crystal	symmetry	system	theory	remark	result	experimental value
zirconium silicide (Zr2Si)	P-62m	-	OFR2	-	cell volume per atom 19.5 Å^3/atom	Zr2Si (I4/mcm): volume 19.39 Å³/atom (diffraction)
Ba2SiGeSe6	C2	-	DFT (PBEsol)	doubtful	average high-frequency dielectric constant 7.119; n_avg (long-wavelength limit, mean over directions) 2.668	-
scandium aluminum nitride (Sc2AlN3)	Immm	-0.5% [001] uniaxial strain	DFT (PBEsol)	without LO-TO splitting	ω_max(Γ) 628 cm^-1	-
Heusler FeCo2Ge	Fm-3m	+2.4% uniaxial strain along [110], other dimensions held	r2SCAN meta-GGA	-	net magnetic moment μ 1.50 Bohr magnetons per atom	unstrained FeCo2Ge (Fm-3m): net moment 1.44 μB/atom
Na2LiZr3Rh3Sn3	Imm2	-	r2SCAN meta-GGA	doubtful	electron effective mass m* 1.88 mₑ	-
zincblende SiGe	-	+1% (111) biaxial strain	HSE06 hybrid DFT	-	calculated minimum direct energy gap 2.323 eV	-
intermetallic Pd3InSn2	Cmmm	-	r2SCAN meta-GGA	-	N(E) within ~0.4 eV of EF 0.318 states/eV per atom; highest Γ-point phonon frequency of the simulation cell 230.6 cm^-1	-
27R-SiC	-	-2% [0001] uniaxial strain	r2SCAN meta-GGA	-	lattice parameter a 3.084 angstrom; c lattice constant 66.64 angstrom; volumetric mass density 3.276 g cm⁻³; mean nearest-neighbour (NN) spacing 1.865 angstrom; shortest bond length from Si to its first coordination sphere 1.862 angstrom; largest Si–ligand distance in the first coordination shell 1.881 angstrom	unstrained SiC (27R, R3m): a = 3.08, c = 68 Å, density 3.21 g/cm³